We ran r2SCAN on the (010) surface plane of PdCa2Si (space group P21/m) (slab: large) and found that its ΔE_ads(CO) at the r²SCAN level is -1.797 eV.

We ran HSE06 on InVO4 (space group Cmcm) and found that its calculated direct gap E_g^dir is 4.70 eV and its calculated E_g (with SOC) is 4.70 eV.

When wolframite TaInO4 is calculated with r2SCAN (remark: without LO-TO splitting), the highest optical phonon frequency at Γ is 820 cm-1. When TaInO4 (P2/c) is measured, the highest zone-centre phonon is 829 cm⁻¹ (powder, Raman scattering).

We ran r2SCAN on Nd2GeS (space group C2/c) (remark: 4f moments left out) and found that its net spin moment is 0.00 μB per atom.

When Fe4MnVSi2 (space group P4/mmm) is calculated with r2SCAN, the net spin moment is 0.00 μB per atom.

When FeMoTa6 (space group I4/mmm) is calculated with r2SCAN (remark: 55% if the elements aren't told apart), the dominant facet family's share of the equilibrium crystal shape (ECS) area is 40 %.

We ran r²SCAN+rVV10 on In2CuAgSe4 (space group I-4) and found that its net spin moment is 0.00 μB per atom.

When the (010) surface plane of ZnCu2SiTeSe3 (space group Cm) is calculated with the study of adsorption in HSE06+D4 (starting from r²SCAN's structures), the HSE06+D4 adsorption energy of oxygen is 0.63 eV, the HSE06+D4 adsorption energy of sulfur is -0.18 eV and the HSE06-D4 adsorption energy of O relative to that of S is 0.81 eV.

When Mo2PrNaO8 (space group I-4) is calculated with r2SCAN (remark: 4f moments left out), the net spin moment is 0.00 μB per atom.

When Ta3ZrC4 (space group R-3m) is calculated with r2SCAN, the bulk modulus is 311 GPa.

We ran r2SCAN on Al4Mo (space group Cm) and found that its bulk modulus is 119 GPa.

We ran r2SCAN on Sc5MgAl3 (space group P63/mcm) and found that its bulk modulus is 71 GPa.

We ran optB86b-vdW on TaZrS4 (space group P2/m) and found that its net spin moment is 0.00 μB per atom.

When the (112) surface plane of MoZrSi (space group Pnma) is calculated with LDA, the surface energy per unit area is 2.61 J m⁻².

We ran r2SCAN on AuK2As (space group Cmcm) and found that its cell volume per atom is 29.4 Å^3/atom.

When Ga7Ag16B8AsS32 (space group I-4) is calculated with r²SCANh, the cell volume per atom is 18.9 Å^3/atom.

When Mg3CdSe4 (space group P-43m) is calculated with r2SCAN, the ion-clamped dielectric constant (r²SCAN) is 4.69.

We ran r2SCAN on Nb7RuLi24O28 (space group P1) and found that its bulk modulus is 104 GPa.

We ran r²SCANh on V3ZnO7 (space group Pnma) and found that its cell volume per atom is 12.1 Å^3/atom.

We ran r2SCAN on Sr4CdO5 (space group I4/m) and found that its formation energy per atom is -2.62 eV atom⁻¹.

When GaCuMn (space group P63/mmc) is calculated with r2SCAN, the crystal elongation from the Wulff construction is 1, the equilibrium crystal shape (ECS) flatness is 1.24, the dominant facet family's share of the equilibrium crystal shape (ECS) area is 64 %, the average surface energy γ_avg of the Wulff particle is 1.39 J m⁻², the E_form (5 nm NP) is -0.037 eV atom⁻¹ and the sphericity of the Wulff shape is 0.93.

We ran HSE06 on InPO4·H2O (space group P-1) and found that its calculated bandgap energy is 5.53 eV.

We ran r2SCAN on InBa (space group Pm-3m) and found that its cell volume per atom is 39.4 Å^3/atom.

We ran r2SCAN on the (001) surface plane of Ga16Co3Gd4 (space group P4/mmm) and found that its H adsorption energy (r2SCAN) is -0.67 eV, its ΔE_ads(CH3) at the r²SCAN level is 0.63 eV and its r²SCAN adsorption energy difference ΔE_H − ΔE_CH3 is -1.30 eV.